Calculated properties

compound & space group & case & theory & remark & result & observed \\
\hline
tetragonal Ta$_2$W & P4/mmm, tetragonal & vanadium replacing tantalum (next to 8 Ta), 1 in every 16 substituted & r²SCAN & - & electronic DOS in a window of about ±0.4 eV centered on the Fermi energy 0.902 states/eV per atom & - \\
C54 TiGe$_2$ & - & neutral missing germanium atom (VGe), Ge-rich case, periodic cell with 36 atoms & r2SCAN+D3(BJ)-ATM & doubtful: it includes the strain energy of another functional's geometry & E$_{form}$ 1.63 eV & - \\
InAs & - & (110)-cut slab, roughly 9 angstroms thick & PBE+D3 & - & E$_{vac}$ − E$_{CBM}$ 4.00 eV & - \\
cubic HfNF & F$\bar{4}$3m, cubic & - & PW91 & - & calculated energy gap 4.04 eV & - \\
orthorhombic Hg$_2$ZnSTe$_2$ & Imm2, orthorhombic & (010) surface plane, 6.6 Å thick & PBE+D3 & doubtful: it includes the strain energy of another functional's geometry & surface formation energy 0.38 J m⁻² & - \\
ordered AlTe$_{0.5}$Se$_{0.5}$ & - & two-dimensional crystal & HSEsol & doubtful & E$_{vac}$ − E$_{CBM}$ 3.56 eV & - \\
triclinic Al$_8$C$_3$Si$_3$ & P$\bar{1}$, triclinic & neutral missing silicon atom (VSi) (7-fold site), 28-atom simulation cell & PBEsol+D3 & - & electronic DOS in a window of about ±0.4 eV centered on the Fermi energy 0.265 states/eV per atom & - \\
ScInAlN3 & P3m1 & (11-20) surface, 4.7 Å film & GGA-PBE & - & work function Φ 4.13 eV & - \\
tetragonal TiRuO$_4$ & P$\bar{4}$2$_1$m, tetragonal & neutral titanium on the ruthenium site (TiRu), 24-atom simulation cell & GGA-PBE & - & electronic DOS in a window of about ±0.4 eV centered on the Fermi energy 0.434 states/eV per atom & - \\
Ga2AlAs3 & P3m1 & (11-20) surface, 6.1 Å film & GGA-PBE & - & surface formation energy 0.65 J m⁻² & - \\
hexagonal Cu$_3$Sn & P6$_3$/mmc, hexagonal & (0001) surface plane, 4.2 Å thick & BLYP & - & calculated energy gap 0.00 eV & bulk Cu3Sn (Cmcm): band gap = 0 eV (metallic, no gap) \\
monoclinic GeSiN$_2$O & Cm, monoclinic & aluminum replacing silicon (AlSi), 16.7% Al substitution & PBE+D3(BJ) & - & total magnetization of the cell 0.993 μB; highest spin moment of any atom 0.160 μB & - \\
tetragonal LaRhGe$_3$ & I4mm, tetragonal & - & optB88-vdW & doubtful: it includes the strain energy of another functional's geometry & formation energy -0.70 eV/atom & - \\
trigonal ordered Hg$_{0.5}$Zn$_{0.5}$Se & P3m1, trigonal & (11$\bar{2}$0) surface plane, 4.1 Å thick & GGA-PBEsol & - & surface formation energy 0.19 J m⁻² & - \\
SnSiO4 & Pmn21 & (100) surface, 5.9 Å film & GGA-PBEsol & - & E$_{vac}$ − E$_{CBM}$ 6.15 eV & - \\
orthorhombic Ga$_2$AlAs$_2$Sb & Pmn2$_1$, orthorhombic & tin replacing antimony (SnSb), 1 in every 4 substituted & GGA-PBEsol & doubtful & substitution energy E$_{sub}$ 0.69 eV & - \\